First-principles data

Within HSEsol, germanium disulfide [P42/nmc] is found to have a calculated electronic band gap of 2.2 eV. In the lab, GeS2 (phase not stated) shows a band gap of 3.4 eV.
Rb2Pt3Se2S2 [Fmm2] (1 + 1 superlattice) was studied in HSE06@PBE, where its calculated electronic band gap equals 2.1 eV.
Within r2SCAN, La2Co2Si3Ge3 [Pmn21] (2 + 2 superlattice) is found to have a calculated electronic band gap of 0.0 eV.
Ta3Nb3Zn2 [R32] (1 + 1 superlattice) was studied in r2SCAN, where its calculated electronic band gap equals 0.0 eV.
Within HSE06, ZrNbMo2Ge2 [Pmn21] is found to have a calculated electronic band gap of 0.0 eV.
Cu2AlGaO4 [P-6m2] (2 + 2 superlattice) was studied in HSE06, where its calculated electronic band gap equals 2.8 eV. Experimentally, CuAl0.5Ga0.5O2 (alloy, R-3m) has a band gap of 2.84 eV (optical absorption).
Within HSE12s, a two-dimensional structure of CaTlSCl is found to have a calculated electronic band gap of 3.6 eV.
Hf4GaSn [P4/mcc] (superlattice with 1/1 periodicity) was studied in PBEsol, where its calculated electronic band gap equals 0.0 eV.
Within r2SCAN, Hf2Zr2CuZnGa2 [R-3m] (superlattice with 2/2 periodicity) is found to have a calculated electronic band gap of 0.0 eV.
Ti6SnPb [P-3] (superlattice with 3/3 periodicity) was studied in rMS-RPBEl, where its calculated electronic band gap equals 0.0 eV.
LiCu3 [I4/mmm] was studied in HSE03+SOC, where its calculated electronic band gap equals 0.0 eV.
bct Sn [I4/mmm] was studied in HSE12s, where its calculated electronic band gap equals 0.0 eV. In experiments on Sn (α (gray tin), Fd-3m), the band gap is 0.0 eV (zero-gap).
Within sX-LDA, TaAl2 [Pnma] is found to have a calculated electronic band gap of 0.0 eV.
Within r2SCAN, YCd3 [Fm-3m] is found to have a calculated electronic band gap of 0.0 eV.
CaLaTe2 [P4/mmm] was studied in vdW-DF-cx, where its calculated electronic band gap equals 0.0 eV.
Ru2P2SeS [P-1] (superlattice with 4/4 periodicity) was studied in HSE06, where its calculated electronic band gap equals 1.1 eV.